Crystal; Symmetry; observed; Theory; Result
ordered CuIn0.5Al0.5SSe; No. 5; -; DFT-HSE06; "lattice constant a 7.880 Å; lattice constant b 11.11 Å; lattice constant c 5.592 Å; density 4.705 g/cm³; mean distance to the nearest neighbour 2.351 Å; β of the conventional cell 134.9 °"
BaCu2O2; No. 141; a = 5.722, c = 10.064 Å (diffraction); DFT-r2SCAN; "lattice constant a 5.726 Å; lattice constant c 10.05 Å; density 5.971 g/cm³; mean distance to the nearest neighbour 1.992 Å; mean distance from Ba to its 6 nearest neighbours 2.785 Å"